{"compound": "polar orthorhombic (Pca21) ZrO2 with La on 6.25% of the cation sites, Ga on 6.25% of the cation sites and compensating vacancies on 3.12% of the O sites", "system": "stress-free, one quasi-random Zr28La2Ga2O62 cell", "method": "PBEsol", "remark": "not checked against measurements; the polar phase is strongly distorted", "lattice constant a [angstrom]": 5.260, "b lattice parameter [angstrom]": 5.083, "unit-cell parameter c [angstrom]": 5.113}
{"compound": "BaZnGe", "space_group": "P6₃/mmc", "experiment": "a = 4.457, c = 9.655 Å (diffraction)", "method": "r2SCAN", "a [angstrom]": 4.425, "c-axis length [angstrom]": 9.780}
{"compound": "β-Ga2O3", "space_group": "C2/m", "experiment": "a = 4.982, c = 13.433 Å (298 K, on the paper's own axes)", "method": "PBEsol", "a [angstrom]": 12.273, "b lattice parameter [angstrom]": 3.049, "c-axis length [angstrom]": 5.811, "β [deg]": 103.733}
{"compound": "(010) 180° DW in polar Pca21-phase Hf₀.₉₁₁Si₀.₀₈₉O₂", "system": "wall type with switched tetragonal distortion and zero relative shift of the polar layers, equivalent locally to Pbca, one random distribution of the cations, 168 sites in the model", "method": "r2SCAN+rVV10", "lattice parameter a of a single domain [angstrom]": 5.288, "lattice constant b (of a single domain) [Å]": 4.998, "c_single-domain [angstrom]": 5.010}
{"compound": "alpha-BaAl₂Ge₂", "system": "b is the shortest and c the longest lattice vector", "experiment": "a = 10.21, b = 4.276, c = 10.987 Å (diffraction, on the paper's own axes)", "method": "r2SCAN", "a [angstrom]": 10.264, "b lattice parameter [angstrom]": 4.275, "c-axis length [angstrom]": 10.991}
{"compound": "β-ZrNiH", "space_group": "Cmcm", "system": "setting with a shortest and b longest", "experiment": "a = 3.367, b = 10.313, c = 4.063 Å (diffraction, on the paper's own axes)", "method": "r2SCAN", "a [angstrom]": 3.361, "b lattice parameter [angstrom]": 10.493, "c-axis length [angstrom]": 3.898}
{"compound": "anatase TiO2 with 2 Ce for Ti in 8 formula units", "system": "one quasi-random cell, stress-free, space group P-1, the ideal anatase cell's axes a ≤ b", "method": "LDA", "remark": "not checked against measurements; the anatase cell is partly reconstructed", "a [angstrom]": 3.695, "b-axis lattice constant [angstrom]": 3.805, "c-axis length [angstrom]": 10.508, "volume per formula unit [Å3]": 36.29, "largest absolute difference between a cell angle and 90° [deg]": 10.3}
{"compound": "wurtzite GaN with Mg on 25% of the cation sites and W on 8.33% of the cation sites", "system": "stress-free, one quasi-random Ga32Mg12W4N48 cell", "method": "r2SCAN", "remark": "not checked against measurements", "lattice constant a [angstrom]": 3.259, "unit-cell parameter c [angstrom]": 5.227}
{"compound": "wurtzite-structure AlN containing 16.7 at.% magnesium and 16.7 at.% germanium relative to total cations", "system": "stress-free, Al₃₂Mg₈Ge₈N₄₈ SQS supercell, one configuration", "method": "PBEsol", "remark": "not checked against measurements", "lattice constant a [angstrom]": 3.156, "unit-cell parameter c [angstrom]": 5.059}
{"compound": "layered hexagonal (held flat) AlN with Sc on 50% of the cation sites, with the dopants filling whole columns along c", "system": "stress-free, Al24Sc24N48 cell", "method": "r2SCAN+rVV10", "lattice constant a [angstrom]": 3.487, "unit-cell parameter c [angstrom]": 4.380}
{"compound": "polar o-HfO₂ with 6.25% of the cations replaced by In and 1.56% of the O sites left vacant as compensation", "system": "(001)-oriented film at -2% biaxial strain, single Hf₃₀In₂O₆₃ special quasirandom structure", "method": "LDA", "remark": "not checked against measurements", "lattice constant a [angstrom]": 5.080, "b lattice parameter [angstrom]": 4.888, "unit-cell parameter c [angstrom]": 5.089}
{"compound": "a (100) superlattice of rutile TiO2 and SiO2", "system": "7 and 1 cation planes in turn, stress-free, space group P2/m, the ideal rutile cell's axes", "method": "r2SCAN+rVV10", "remark": "not checked against measurements", "a [angstrom]": 4.558, "b-axis lattice constant [angstrom]": 4.521, "c-axis length [angstrom]": 2.916, "volume per formula unit [Å3]": 30.04, "largest absolute difference between a cell angle and 90° [deg]": 0.4}
{"compound": "Ti₃O", "space_group": "P312", "experiment": "a = 5.142, c = 14.308 Å (cell quoted from ICSD entry 36055)", "method": "r2SCAN", "a [angstrom]": 5.131, "c-axis length [angstrom]": 14.222}
{"compound": "anatase-type TiO₂ doped with 1 Ti-site In and 1 O-site Cl per 8 formula units", "system": "lowest-energy configuration found, zero stress, space group P1, axes of the ideal anatase cell with a ≤ b", "method": "LDA", "remark": "not checked against measurements; functionals give different forms of the anatase cell; one mode may be slightly unstable", "a [angstrom]": 3.744, "b-axis lattice constant [angstrom]": 3.930, "c-axis length [angstrom]": 9.631, "volume per formula unit [Å3]": 35.42, "largest absolute difference between a cell angle and 90° [deg]": 0.6}
{"compound": "sphalerite-structure AlN:(Zn,W) with 6.25 at.% Zn and 2.08 at.% W relative to all cations", "system": "stress-free, Al₄₄Zn₃WN₄₈ SQS supercell, one configuration", "method": "r2SCAN", "remark": "not checked against measurements", "lattice constant a [angstrom]": 4.393}
{"compound": "TiO₂:Al,F (rutile, 1 Al_Ti + 1 F_O in 8 f.u.)", "system": "lowest-energy configuration found, (110) film under +2% biaxial strain, space group P1, ideal rutile axes with a ≤ b", "method": "LDA", "remark": "not checked against measurements", "a [angstrom]": 4.557, "b-axis lattice constant [angstrom]": 4.561, "c-axis length [angstrom]": 2.973, "volume per formula unit [Å3]": 30.89, "largest absolute difference between a cell angle and 90° [deg]": 1.0}
{"compound": "polar orthorhombic (Pca21) HfO2 with Gd on 12.5% of the cation sites, Si on 6.25% of the cation sites and compensating vacancies on 3.12% of the O sites", "system": "stress-free, one quasi-random Hf26Gd4Si2O62 cell", "method": "PBEsol", "remark": "not checked against measurements; the polar phase is strongly distorted", "lattice constant a [angstrom]": 5.276, "b lattice parameter [angstrom]": 5.068, "unit-cell parameter c [angstrom]": 5.106}
{"compound": "zinc blende Zn0.67Mg0.33O with Y on 8.33% of the cation sites and compensating vacancies on 4.17% of the cation sites", "system": "stress-free, one quasi-random Zn26Mg16Y4O48 cell", "method": "r2SCAN", "remark": "not checked against measurements", "lattice constant a [angstrom]": 4.588}
{"compound": "Ruddlesden-Popper Ca2HfO4", "system": "(001) film at +2% biaxial strain, space group Pbca, the ideal Ruddlesden-Popper cell's axes a ≤ b", "method": "PBEsol", "remark": "not checked against measurements", "a [angstrom]": 4.099, "b-axis lattice constant [angstrom]": 4.099, "c-axis length [angstrom]": 11.578, "volume per formula unit [Å3]": 97.26, "mean metal–anion–metal bridging angle between octahedra [deg]": 149.4}
{"compound": "layered hexagonal (held flat) GaN with As on 8.33% of the anion sites", "system": "unstrained Ga₄₈N₄₄As₄ supercell", "method": "r2SCAN", "remark": "not checked against measurements", "lattice constant a [angstrom]": 3.343, "unit-cell parameter c [angstrom]": 5.075}
{"compound": "SrRh₆As₄", "space_group": "P-6m2", "experiment": "a = 7.214, c = 3.823 Å (diffraction)", "method": "r2SCAN", "a [angstrom]": 7.241, "c-axis length [angstrom]": 3.837}
{"compound": "Ti₂AlN MAX phase", "experiment": "a = 2.98, c = 13.61 Å (MAX phase)", "method": "RPBE", "a [angstrom]": 3.0131, "c-axis length [angstrom]": 13.7405}
{"compound": "wurtzite-type Al₀.₇₅Sc₀.₂₅N with lanthanum substituted on 8.33% of the cation sites", "system": "(0001)-oriented film at -2% biaxial strain, single Al₃₂Sc₁₂La₄N₄₈ special quasirandom structure", "method": "PBEsol", "remark": "not checked against measurements", "lattice constant a [angstrom]": 3.231, "unit-cell parameter c [angstrom]": 5.183}
{"compound": "w-Al₀.₆₇Sc₀.₃₃N:(Zn,O) with Zn substituting 4.17% of cations and O substituting 4.17% of anions", "system": "stress-free, Al₃₀Sc₁₆Zn₂N₄₆O₂ SQS supercell, one configuration", "method": "LDA", "remark": "not checked against measurements", "lattice constant a [angstrom]": 3.260, "unit-cell parameter c [angstrom]": 4.873}